First-principles data

When Ge3As4 in P-43m is calculated with GGA-PBEsol, the volume is 23.3 Å³ per atom.
When rock-salt BaTe in Fm-3m (-1.2% uniaxial strain along [001]) is calculated with GGA-PBE, the energy relative to the unstrained cell is 1.380 meV/atom and the uniaxial stress, positive in tension is -0.839 GPa.
We ran GGA-PBEsol on Pt5Pd3Si8 in Pm and found that its volume is 14.8 Å³ per atom.
We ran GGA-PBE on MnP-type NiSi (biaxially strained by -3% in the (001) plane, cell otherwise fixed) and found that its mean distance to the nearest neighbour is 2.250 Å, its shortest distance from Ni to its first shell of neighbours is 2.250 Å and its longest distance from Ni to its first shell of neighbours is 2.670 Å.
We ran PET-OMat-S (machine-learned potential) on Na2MgSn in P6_3/mmc and found that its volume is 28.1 Å³ per atom. Measurements on Na2MgSn (P63/mmc) find a volume of 27.85 Å³/atom (293 K, diffraction).
We ran GGA-PBE on In2GaAlAs4 in Cm and found that its density is 4.906 g/cm³, its mean distance to the nearest neighbour is 2.534 Å, its lattice constant a is 15.61 Å, its lattice constant b is 4.207 Å, its lattice constant c is 7.284 Å and its β of the conventional cell is 117.6 °.
We ran MACE-MPA-0 (machine-learned potential) on LiCaSn2 in F-43m and found that its elastic constant C11 is 25.66 GPa, its elastic constant C12 is 43.77 GPa and its elastic constant C44 is 2.73 GPa.
When Cs2FBr in Fm-3m is calculated with WC, the formation energy is -2.32 eV per atom.
When Ru5Co3Al8 in Pmmm (+1.12% shear strain between [010] and [001]) is calculated with GGA-PBEsol, the density of states within about 0.4 eV of the Fermi level is 0.613 states/eV per atom, the energy relative to the unstrained cell is 0.648 meV/atom and the shear stress is 1.495 GPa.
When ordered Mg0.5Zn0.5Se in P3m1 (biaxially strained by +1.6% in the (0001) plane, cell otherwise fixed) is calculated with vdW-DF-cx, the lowest optical phonon at the zone centre (negative if imaginary) is 56.15 cm⁻¹.
We ran r²SCAN on BaSrHf2O6 in P4/mmm (uniaxial strain ε = -0.5% along [001]) and found that its energy relative to the unstrained cell is 0.411 meV/atom and its uniaxial stress, positive in tension is -1.678 GPa.
When IrRh2Co9 in P-62m is calculated with r²SCAN, the spin polarisation near the Fermi level is -57.62 % and the largest spin moment on one atom is 1.973 μB.
When ZnSe in P4/nmm is calculated with PBE+D3(BJ), the density is 5.604 g/cm³, the mean distance to the nearest neighbour is 2.514 Å, the lattice constant a is 4.064 Å, the lattice constant c is 5.179 Å and the shortest distance from Zn to another atom is 2.514 Å. In experiments on ZnSe (F-43m), the density is 5.263 g/cm³.
We ran GGA-PBEsol on tetragonal WO3 in P4/nmm (remark: doubtful: it includes the strain energy of another functional's geometry) and found that its formation energy is -2.19 eV per atom. When WO3 (P21/c) is measured, the formation enthalpy is -200.84 kcal/mol (298 K).
We ran WC on LiAuTa2O6 in R3 and found that its hole mass (harmonic mean over directions) is 1.370 m_e.
When ordered AlP0.5Sb0.5 in R3m (biaxially strained by -1% in the (0001) plane) is calculated with PET-OMat-S (machine-learned potential) (remark: without LO-TO splitting), the highest zone-center phonon is 406 cm⁻¹.